DFT results

[r2SCAN] Na2InO2F (space group P63/mmc): B0 = 86 GPa
[r2SCAN] ordered Hf0.5Ti0.5O2 (space group P2_1/c, no. 14): B0 = 175 GPa [measured: Hf0.5Ti0.5O2 (columbite-type (alpha-PbO2), disordered cations, Pbcn): bulk modulus = 147 GPa (ceramic, 300 K, high-pressure x-ray diffraction)]
[r2SCAN] corundum-type diindium trioxide: B0 = 176 GPa [measured: bulk modulus = 215.1 GPa (hexagonal)]
[r2SCAN+rVV10] MgLi2I4 (space group Pmn2_1, no. 31): B0 = 13 GPa